Relaxed structures from a DFT study of C on O's site in Al2O3 (R-3c); neutral

They can include metastable forms, forms that only their symmetry keeps from distorting, and reference structures, such as a clean host or a free molecule. Many lattices were held, and may come from another functional.

A supercell with the defect (32 Al, 1 C and 47 O atoms, net moment 2 μB), relaxed in r2SCAN:
80
Lattice="-4.7539 -8.2341 0 -9.5079 0 0 -4.7539 -2.7447 -8.6536" pbc="T T T"
Al -14.254 -8.225 -8.416
Al -9.516 -8.205 -8.427
Al -11.881 -4.108 -8.41
Al -7.137 -4.11 -8.417
O -13.341 -9.601 -7.576
O -8.595 -9.565 -7.645
O -15.905 -8.307 -7.589
O -11.157 -8.341 -7.574
O -13.529 -6.739 -7.57
O -8.779 -6.73 -7.575
O -10.967 -5.479 -7.561
O -6.202 -5.468 -7.571
O -13.528 -4.207 -7.566
O -8.782 -4.216 -7.57
O -11.138 -2.609 -7.615
O -6.41 -2.623 -7.583
Al -4.758 -2.682 -6.785
Al -11.882 -6.863 -6.725
Al -7.127 -6.821 -6.732
Al -9.516 -2.739 -6.728
Al -11.89 -9.61 -6.253
Al -16.618 -9.512 -6.332
Al -14.246 -5.472 -6.241
Al -9.508 -5.487 -6.244
O -14.976 -9.707 -5.429
O -10.226 -9.723 -5.419
O -12.608 -8.139 -5.406
O -7.857 -8.08 -5.428
O -15.175 -6.851 -5.409
O -10.421 -6.873 -5.407
O -12.61 -5.645 -5.389
O -7.854 -5.586 -5.411
O -10.224 -4.019 -5.388
O -5.473 -4.002 -5.398
C -12.706 -2.744 -5.408
O -8.048 -2.745 -5.408
Al -9.492 -8.252 -4.576
Al -14.262 -8.236 -4.573
Al -7.136 -4.114 -4.564
Al -11.864 -4.212 -4.485
Al -11.881 -6.902 -4.085
Al -7.128 -6.859 -4.092
Al -9.516 -2.75 -4.089
Al -4.758 -2.806 -4.032
O -6.214 -8.244 -3.256
O -4.021 -1.28 -3.25
O -10.956 -8.255 -3.247
O -13.532 -6.991 -3.242
O -8.774 -6.982 -3.247
O -11.152 -5.414 -3.228
O -6.404 -5.38 -3.243
O -3.841 -4.158 -3.172
O -8.587 -4.121 -3.241
O -11.137 -2.878 -3.202
O -6.409 -2.864 -3.234
O -8.783 -1.27 -3.247
Al -9.5 -5.498 -2.401
Al -4.762 -5.518 -2.39
Al -7.137 -1.379 -2.4
Al -2.373 -1.381 -2.407
Al -14.266 -8.243 -1.932
Al -9.508 -8.238 -1.926
Al -11.891 -4.117 -1.887
Al -7.135 -4.119 -1.918
O -12.614 -8.353 -1.095
O -7.86 -8.347 -1.087
O -10.233 -6.75 -1.091
O -5.494 -6.754 -1.098
O -12.806 -5.489 -1.081
O -8.052 -5.489 -1.081
O -10.232 -4.231 -1.073
O -5.493 -4.227 -1.066
O -7.861 -2.634 -1.076
O -3.107 -2.628 -1.068
O -10.428 -1.368 -1.077
O -5.674 -1.376 -1.086
Al -11.891 -6.862 -0.276
Al -7.135 -6.86 -0.245
Al -9.508 -2.741 -0.237
Al -4.758 -2.735 -0.231

A supercell with the defect (64 Al, 1 C and 95 O atoms, net moment 2 μB), relaxed in r2SCAN:
160
Lattice="9.5079 -5.4894 -4.3268 0 10.9788 -4.3268 9.5079 5.4894 4.3268" pbc="T T T"
O 10.239 4.027 -7.567
Al 9.504 5.556 -6.789
Al 7.125 6.864 -6.252
Al 11.909 6.951 -6.338
Al 9.517 2.762 -6.242
O 8.587 1.379 -5.408
O 6.402 2.636 -5.41
O 11.156 2.596 -5.387
O 8.786 4.231 -5.395
O 13.548 4.215 -5.389
O 6.213 5.489 -5.408
C 11.058 5.489 -5.408
O 8.786 6.748 -5.421
O 4.026 6.751 -5.405
O 13.548 6.764 -5.428
O 6.402 8.343 -5.407
O 11.156 8.383 -5.429
O 8.587 9.599 -5.408
Al 9.504 0.009 -4.569
Al 7.125 4.115 -4.564
Al 4.753 8.236 -4.564
Al 9.517 8.217 -4.575
Al 14.264 8.235 -4.569
Al 11.909 4.027 -4.479
Al 9.496 -2.716 -4.119
Al 11.88 1.344 -4.084
Al 7.13 1.372 -4.087
Al 4.752 5.491 -4.087
Al 14.257 5.488 -4.088
Al 2.382 9.618 -4.084
Al 7.135 9.601 -4.085
Al 11.885 9.604 -4.091
Al 16.637 9.607 -4.09
Al 9.504 5.423 -4.028
O 10.422 -4.071 -3.33
O 7.856 -2.851 -3.253
O 10.233 -1.251 -3.255
O 12.804 8.227 -3.252
O 3.127 11.113 -3.289
O 17.361 11.098 -3.257
O 5.483 -1.261 -3.242
O 8.048 0 -3.245
O 12.812 0 -3.245
O 5.483 1.261 -3.248
O 10.233 1.251 -3.235
O 12.615 2.821 -3.219
O 7.856 2.851 -3.237
O 5.674 4.117 -3.248
O 10.422 4.071 -3.16
O 15.183 4.115 -3.241
O 3.104 5.382 -3.248
O 7.853 5.37 -3.233
O 12.635 5.355 -3.201
O 0.73 6.983 -3.243
O 5.482 6.972 -3.244
O 10.239 6.952 -3.25
O 14.992 6.974 -3.247
O 3.296 8.241 -3.238
O 8.055 8.224 -3.248
O 17.563 8.244 -3.242
O 5.484 9.494 -3.243
O 10.238 9.486 -3.247
O 14.99 9.496 -3.246
O 7.859 11.085 -3.243
O 12.612 11.086 -3.242
O 10.427 12.345 -3.232
O 15.181 12.351 -3.242
Al 7.13 -1.372 -2.403
Al 11.88 -1.344 -2.406
Al 4.753 2.745 -2.412
Al 9.496 2.716 -2.371
Al 14.27 2.741 -2.392
Al 2.377 6.864 -2.399
Al 7.129 6.861 -2.4
Al 11.89 6.85 -2.406
Al 16.643 6.867 -2.405
Al 4.749 10.98 -2.402
Al 9.508 10.971 -2.402
Al 14.26 10.977 -2.403
Al 4.755 -0.001 -1.924
Al 9.504 -0.009 -1.922
Al 14.267 0 -1.921
Al 2.382 4.124 -1.937
Al 7.129 4.112 -1.916
Al 11.875 4.105 -1.877
Al 16.636 4.122 -1.929
Al 4.756 8.233 -1.921
Al 9.508 8.231 -1.926
Al 14.261 8.232 -1.926
Al 7.131 12.35 -1.921
Al 11.883 12.353 -1.916
O 3.834 -1.373 -1.084
O 13.345 -1.368 -1.083
O 6.402 -0.113 -1.081
O 11.157 -0.101 -1.081
O 15.912 -0.11 -1.083
O 4.025 1.492 -1.097
O 8.777 1.472 -1.073
O 13.539 1.478 -1.072
O 6.211 2.741 -1.081
O 15.719 2.748 -1.082
O 1.455 2.759 -1.116
O 4.031 4.011 -1.091
O 8.769 3.996 -1.062
O 13.533 3.997 -1.066
O 18.284 4.017 -1.09
O 1.649 5.59 -1.082
O 6.404 5.6 -1.081
O 11.155 5.6 -1.067
O 15.91 5.603 -1.083
O 3.837 6.858 -1.08
O 8.589 6.857 -1.084
O 13.342 6.863 -1.08
O 6.407 8.12 -1.083
O 11.157 8.12 -1.088
O 8.779 9.716 -1.086
O 13.533 9.718 -1.085
O 6.212 10.979 -1.082
O 10.964 10.979 -1.082
O 8.779 12.241 -1.077
O 6.407 13.837 -1.081
O 11.157 13.838 -1.075
O 10.963 2.73 -1.047
Al 2.367 1.384 -0.287
Al 7.128 1.367 -0.235
Al 11.89 1.366 -0.227
Al 16.637 1.377 -0.247
Al 4.759 5.489 -0.242
Al 9.504 5.484 -0.236
Al 14.263 5.49 -0.239
Al 7.131 9.608 -0.243
Al 11.883 9.605 -0.248
Al 9.508 13.726 -0.237
Al 4.762 2.749 0.229
Al 14.261 2.744 0.248
Al 7.132 6.863 0.24
Al 11.884 6.861 0.237
Al 9.508 10.986 0.239
Al 9.509 2.739 0.258
O 5.675 1.374 1.078
O 7.859 2.629 1.089
O 12.614 2.63 1.092
O 3.107 2.669 1.055
O 5.486 4.229 1.079
O 10.234 4.227 1.088
O 8.05 5.489 1.082
O 12.806 5.489 1.082
O 5.486 6.75 1.085
O 10.234 6.752 1.076
O 7.859 8.35 1.074
O 12.614 8.349 1.071
O 10.427 9.613 1.069
O 7.859 10.872 1.08
Al 7.132 4.116 1.923
Al 11.884 4.117 1.926
Al 9.509 8.24 1.906
Al 9.504 5.494 2.399
O 8.589 4.121 3.247
O 11.155 5.379 3.231
O 8.769 6.983 3.225

A supercell with the defect (32 Al, 1 C and 47 O atoms, net moment 2 μB), relaxed in HSE06:
80
Lattice="-4.7509 -8.2288 0 -9.5018 0 0 -4.7509 -2.7429 -8.6486" pbc="T T T"
Al -14.246 -8.22 -8.41
Al -9.511 -8.2 -8.421
Al -11.874 -4.105 -8.403
Al -7.134 -4.108 -8.412
O -13.333 -9.595 -7.572
O -8.59 -9.559 -7.641
O -15.896 -8.301 -7.584
O -11.151 -8.336 -7.569
O -13.521 -6.734 -7.565
O -8.775 -6.725 -7.57
O -10.961 -5.475 -7.556
O -6.199 -5.463 -7.566
O -13.52 -4.204 -7.561
O -8.777 -4.214 -7.565
O -11.131 -2.607 -7.611
O -6.408 -2.621 -7.579
Al -4.759 -2.681 -6.786
Al -11.875 -6.859 -6.722
Al -7.123 -6.815 -6.728
Al -9.51 -2.737 -6.725
Al -16.606 -9.503 -6.329
Al -11.883 -9.604 -6.248
Al -14.237 -5.468 -6.235
Al -9.503 -5.484 -6.239
O -14.966 -9.701 -5.425
O -10.218 -9.719 -5.417
O -12.6 -8.134 -5.403
O -7.852 -8.074 -5.425
O -10.415 -6.869 -5.404
O -15.166 -6.847 -5.406
O -12.602 -5.643 -5.385
O -7.849 -5.583 -5.408
O -10.217 -4.016 -5.385
O -5.468 -3.998 -5.394
C -12.696 -2.742 -5.404
O -8.043 -2.743 -5.405
Al -14.254 -8.231 -4.571
Al -9.486 -8.248 -4.576
Al -7.132 -4.112 -4.563
Al -11.856 -4.212 -4.481
Al -11.874 -6.899 -4.082
Al -7.124 -6.855 -4.089
Al -9.51 -2.749 -4.085
Al -4.759 -2.805 -4.025
O -6.21 -8.239 -3.255
O -10.95 -8.251 -3.245
O -13.524 -6.988 -3.24
O -8.769 -6.979 -3.245
O -11.146 -5.411 -3.226
O -6.401 -5.376 -3.241
O -3.839 -4.156 -3.17
O -8.582 -4.119 -3.239
O -11.13 -2.877 -3.199
O -6.407 -2.862 -3.231
O -8.778 -1.27 -3.245
O -4.019 -1.28 -3.249
Al -9.495 -5.495 -2.401
Al -4.76 -5.515 -2.39
Al -7.134 -1.378 -2.398
Al -2.372 -1.381 -2.407
Al -14.258 -8.238 -1.931
Al -9.502 -8.233 -1.925
Al -11.884 -4.114 -1.884
Al -7.131 -4.116 -1.916
O -12.607 -8.348 -1.095
O -7.856 -8.342 -1.087
O -10.227 -6.746 -1.091
O -5.491 -6.75 -1.098
O -12.799 -5.486 -1.081
O -8.048 -5.486 -1.081
O -10.226 -4.229 -1.071
O -5.49 -4.224 -1.065
O -7.856 -2.632 -1.075
O -3.106 -2.626 -1.067
O -10.423 -1.367 -1.076
O -5.671 -1.376 -1.085
Al -11.884 -6.859 -0.278
Al -7.131 -6.856 -0.246
Al -9.502 -2.739 -0.237
Al -4.756 -2.734 -0.231

A supercell with the defect (32 Al, 1 C and 47 O atoms, net moment 2 μB), relaxed in PBEsol:
80
Lattice="-4.7727 -8.2666 0 -9.5455 0 0 -4.7727 -2.7555 -8.6721" pbc="T T T"
Al -14.312 -8.259 -8.43
Al -9.555 -8.238 -8.442
Al -11.929 -4.125 -8.424
Al -7.165 -4.126 -8.432
O -8.628 -9.603 -7.662
O -13.393 -9.64 -7.592
O -11.203 -8.377 -7.59
O -15.97 -8.342 -7.605
O -13.584 -6.764 -7.586
O -8.816 -6.755 -7.591
O -11.009 -5.501 -7.577
O -6.225 -5.49 -7.588
O -13.582 -4.227 -7.581
O -8.818 -4.235 -7.586
O -11.184 -2.619 -7.63
O -6.437 -2.632 -7.598
Al -4.776 -2.694 -6.801
Al -11.929 -6.891 -6.742
Al -7.155 -6.848 -6.75
Al -9.554 -2.751 -6.745
Al -16.686 -9.552 -6.339
Al -11.938 -9.649 -6.264
Al -14.302 -5.494 -6.252
Al -9.546 -5.51 -6.255
O -10.267 -9.764 -5.428
O -15.034 -9.748 -5.439
O -12.658 -8.17 -5.417
O -7.888 -8.109 -5.439
O -15.238 -6.878 -5.421
O -10.465 -6.9 -5.418
O -12.66 -5.671 -5.401
O -7.884 -5.61 -5.423
O -10.263 -4.033 -5.401
O -5.496 -4.017 -5.412
C -12.764 -2.755 -5.419
O -8.083 -2.756 -5.42
Al -14.319 -8.268 -4.585
Al -9.529 -8.285 -4.588
Al -7.165 -4.13 -4.576
Al -11.913 -4.226 -4.501
Al -11.928 -6.929 -4.09
Al -7.157 -6.886 -4.098
Al -9.554 -2.76 -4.095
Al -4.776 -2.817 -4.039
O -10.998 -8.288 -3.253
O -6.237 -8.276 -3.264
O -8.81 -7.011 -3.253
O -8.819 -1.273 -3.254
O -4.038 -1.282 -3.258
O -13.587 -7.02 -3.248
O -11.199 -5.433 -3.234
O -6.432 -5.398 -3.25
O -3.855 -4.175 -3.179
O -8.62 -4.137 -3.248
O -11.182 -2.89 -3.209
O -6.435 -2.877 -3.241
Al -9.539 -5.519 -2.41
Al -4.782 -5.54 -2.398
Al -7.165 -1.385 -2.408
Al -2.383 -1.386 -2.416
Al -14.323 -8.276 -1.933
Al -9.546 -8.27 -1.926
Al -11.939 -4.134 -1.89
Al -7.163 -4.135 -1.919
O -12.664 -8.388 -1.097
O -7.89 -8.382 -1.089
O -10.273 -6.775 -1.092
O -5.516 -6.779 -1.1
O -12.86 -5.512 -1.083
O -8.087 -5.511 -1.084
O -10.272 -4.25 -1.076
O -5.515 -4.245 -1.068
O -7.891 -2.643 -1.078
O -3.119 -2.637 -1.072
O -10.472 -1.373 -1.079
O -5.699 -1.382 -1.088
Al -11.939 -6.889 -0.278
Al -7.163 -6.888 -0.249
Al -9.546 -2.753 -0.242
Al -4.777 -2.747 -0.235
